Computed values

* GaIr6Ru [P4/mmm]: r²SCAN cell volume per atom 14.1 Å³/atom
* BaB2H6 [R3m]: r²SCAN+rVV10 cell volume per atom 11.1 Å³/atom
* SrGeP2 [I-42d]: r²SCAN cell volume per atom 24.3 Å³/atom
* Pr2Ti3O8Cl2 [Pbcn]: r²SCAN cell volume per atom 14.6 Å³/atom
* C11H11NO4 [P21]: r²SCAN+rVV10 cell volume per atom 9.0 Å³/atom
* FrBaPS4 [Pnma]: r²SCAN+rVV10 cell volume per atom 28.8 Å³/atom
* NaTl2InBr6 [R-3]: r²SCAN+rVV10 cell volume per atom 31.5 Å³/atom
* PuNaO2 [C2/c]: r²SCAN+U cell volume per atom 15.1 Å³/atom
* C12H18Cl2N2O2 [P-1]: r²SCAN+rVV10 cell volume per atom 9.4 Å³/atom
* CrZn2Tl3F9 [C2/m]: r²SCAN+U cell volume per atom 14.4 Å³/atom
* Ni2TaSe6 [C2/m]: r²SCAN+rVV10 cell volume per atom 20.5 Å³/atom
* KIn2PuI6 [R3]: r²SCAN+U cell volume per atom 47.9 Å³/atom
* Zn4IrRhSi2 [P-6m2]: r²SCAN cell volume per atom 14.6 Å³/atom
* Ga4Zn3NiLa2 [P-4m2]: r²SCAN cell volume per atom 19.0 Å³/atom
* C14H20N6O8S2Zn [P-1]: r²SCAN+rVV10 cell volume per atom 9.7 Å³/atom
* PuThO4 [R-3m]: r²SCAN cell volume per atom 13.9 Å³/atom
* MnCsIO6 [P312]: r²SCAN cell volume per atom 16.8 Å³/atom
* AuPtY [I4mm]: r²SCAN cell volume per atom 20.1 Å³/atom
* dibenzotetrathiafulvalene (C14H8S4) [P-1]: r²SCAN+rVV10 cell volume per atom 11.8 Å³/atom
* PdAgP2O7 [C2]: r²SCAN cell volume per atom 12.1 Å³/atom
* HgLaRbSe3 [Cmcm]: r²SCAN+rVV10 cell volume per atom 31.3 Å³/atom
* Cu5Mn2O18P4 [C2]: r²SCAN+U cell volume per atom 11.3 Å³/atom
* Ti2CuAl [P4/mmm]: r²SCAN cell volume per atom 15.2 Å³/atom
* Al2Ga2Mn11V [R-3m]: r²SCAN cell volume per atom 14.5 Å³/atom
* CrBaLiF6 [P21/c]: r²SCAN+U cell volume per atom 13.4 Å³/atom
* W9C4 [R32]: r²SCAN cell volume per atom 12.8 Å³/atom
* Ir2RhLa [R-3m]: r²SCAN cell volume per atom 18.4 Å³/atom
* Ag4NiLa5 [P4/mmm]: r²SCAN cell volume per atom 26.5 Å³/atom
* Ba2Cu2CrF12 [P-1]: r²SCAN+U cell volume per atom 13.2 Å³/atom
* Sn2Eu5As6 [Pbam]: r²SCAN+rVV10 cell volume per atom 26.9 Å³/atom; vs measured: volume = 27.68 Å³/atom (150 K, diffraction)
* AlCu6Ge [Pmm2]: r²SCAN cell volume per atom 12.2 Å³/atom
* LiBaAgAs2 [I-4m2]: r²SCAN cell volume per atom 22.8 Å³/atom